Computed values

Cu1 In2 Li1 O4 [P-3m1] / r²SCAN / average volume per atom 12.2 Å³ per atom
Hf1 S2 [R-3m] / r²SCAN / average volume per atom 26.1 Å³ per atom
Ge1 O3 Pb1 [Pm-3m] / GGA-PBE / average volume per atom 11.8 Å³ per atom [observed: Ge1 O3 Pb1 (R-3): volume 17.08 Å³/atom (293 K, diffraction)]
RuO2 [P42/mnm] / r²SCAN / average volume per atom 10.5 Å³ per atom [observed: volume 10.46 Å³/atom (diffraction)]